{"compound": "AlVC₂", "space_group": "P3m1, No. 156", "system": "+2% uniaxial strain along [0001], other dimensions held", "method": "GGA-PBEsol", "remark": "doubtful: the average over energy may be far from the value at the Fermi level itself, and can even change the other way", "near-Fermi-level density of states (DOS, window half-width ≈ 0.4 eV) [states/eV per atom]": 0.356, "spin polarization near EF [%]": 8.89}
{"compound": "WGeSi", "space_group": "Cmcm", "method": "DFT-LDA", "a [Å]": 4.587, "b [Å]": 7.965, "unit-cell parameter c [Å]": 4.583, "density [g/cm³]": 11.29, "mean distance to the closest neighbouring atom [Å]": 2.617, "min. W–1NN distance [Å]": 2.620}
{"compound": "CSi₅", "space_group": "P6̄m2, No. 187", "system": "-0.5% biaxial strain in the (0001) plane", "method": "GFN1-xTB (tight binding)", "volume per atom [Å3/atom]": 18.1}
{"compound": "MgCdZn₂O₄", "space_group": "P3m1, No. 156", "system": "P3m1 order with 30% unlike pairs", "method": "RPBE", "remark": "doubtful: it includes the strain energy of another functional's geometry", "E − E(P3m1 order, 20% unlike pairs) [meV per atom]": -5.563}
{"compound": "ScGaO₃", "space_group": "R3c, No. 161", "system": "-2% biaxial strain in the (0001) plane", "method": "GGA-PBE", "(0001) out-of-plane strain [%]": 1.745}
{"compound": "matlockite (PbFCl)", "space_group": "P4/nmm, No. 129", "system": "-0.75% biaxial strain in the (001) plane", "method": "HSE06 hybrid DFT", "calculated energy band gap [eV]": 4.50, "measured": "unstrained PbFCl (P4/nmm): optical gap 4.59 eV (single crystal, transmission edge)"}
{"compound": "Hf3ZrS4Se4", "space_group": "P3m1", "method": "r2SCAN meta-GGA", "average electron effective mass [m_0]": 0.54}
{"compound": "Fe₂CoNi", "space_group": "P4/mmm, No. 123", "system": "+1% biaxial strain in the (001) plane", "method": "GGA-PBE", "remark": "doubtful", "unit-cell parameter c [Å]": 5.429}
{"compound": "orthorhombic LuCrO₃", "system": "at 6 GPa", "method": "GGA-PBEsol", "remark": "not the ground state", "volume change [%]": -2.638}
{"compound": "HfMoS₄", "space_group": "P6̄m2, No. 187", "method": "LDA (VWN)", "remark": "doubtful", "near-Fermi-level density of states (DOS, window half-width ≈ 0.2 eV) [states/eV per atom]": 0.152}
{"compound": "rock-salt CrN", "space_group": "Fm-3m", "method": "r2SCAN+rVV10", "remark": "not the ground state", "net magnetic moment μ [μB/atom]": 1.46}
{"compound": "LiAuMoCl₆", "space_group": "R3, No. 146", "method": "rev-vdW-DF2", "ΔHf [eV/atom]": -1.00}